crystal	symmetry	case	functional	remark	result	lab value
HfTiGe2Si2	F222	Sc_Ti, Sc doping level: 25%	DFT-LDA	-	density of states within about 0.4 eV of the Fermi level 0.373 states/eV per atom	-
TiIrO4	Cmmm	(100) surface plane, 9.6 Å thick film	RPBE	doubtful: it includes the strain energy of another functional's geometry	surface energy 1.07 J/m2	-
titanium(III) oxide chloride	Pmmn	freestanding sheet, number of layers: 1	r²SCAN+D3(BJ)	-	cleavage energy 0.29 J/m2	-
Cd6MgHg5S6Te6	P31m	-	r²SCAN+D4	doubtful: it includes the strain energy of another functional's geometry	energy of formation -0.48 eV/atom	-
titanium(II) oxide	-	slab cut parallel to the (11-20) plane, approximately 8 Å thick, with Co on the outermost Ti sites	DFT (PBEsol)	-	work function 4.38 eV	-
YAl2N3	Cmc2_1	(110) surface plane, 5.0 Å thick film	DFT (PBEsol)	-	electron affinity 1.75 eV	-
Sb2Se3	Pnma	sheet, 2 layers	PBE+D3	-	ionization energy 5.06 eV	Sb2Se3 (orthorhombic, Pbnm setting, Pnma): ionisation energy 5.13 eV ((100) face, XPS valence band edge and secondary electron cut-off)
Cd3In	R-3m	(10-10) surface plane, 4.8 Å thick film	DFT (PBE)	-	density of states within about 0.2 eV of the Fermi level 0.415 states/eV per atom	-
gold monosulfide	-	slab cut parallel to the (10-10) plane, approximately 10 Å thick, with O on the outermost S sites	DFT (PBEsol)	-	mean distance to the nearest neighbour 2.254 Å; height between the outermost atoms 7.406 Å; distance from a replaced site to the nearest atom of the rest of the film 1.997 Å	-
Sn3Ge2SiN8	Pm	-	r²SCAN+rVV10	-	computed widest gap near the Fermi level 1.456 eV; computed gap between filled and empty levels 1.456 eV	-
MnNiP	Pnma	(010) surface, 6.9 Å film	DFT-LDA	-	surface energy 2.42 J/m2	-
ilmenite-type lithium metaarsenate	-	Cl_O, site fraction 1/24	r2SCAN meta-GGA	-	net spin moment of the cell 1 μB; largest spin moment on one atom 0.272 μB	-
barium tungsten oxide	I4_1/amd	(110) surface plane, 5.7 Å thick film	r2SCAN meta-GGA	-	electron affinity 2.21 eV	-
double perovskite Cs2AgSbCl6	Fm-3m	-	PET-OMAD-S (machine-learned potential)	-	energy of formation -1.34 eV/atom	-
β-cristobalite silicon dioxide	I-42d	Cu_i^{×}, +1% biaxial strain in the (001) plane, 24-atom supercell	HSE06 hybrid DFT	-	computed gap between filled and empty levels 0.791 eV; net spin moment of the cell 0.981 μB; largest spin moment on one atom 0.316 μB	-
HfWN2	P-6m2	-	vdW-DF-cx	doubtful: it includes the strain energy of another functional's geometry	energy of formation -1.30 eV/atom	-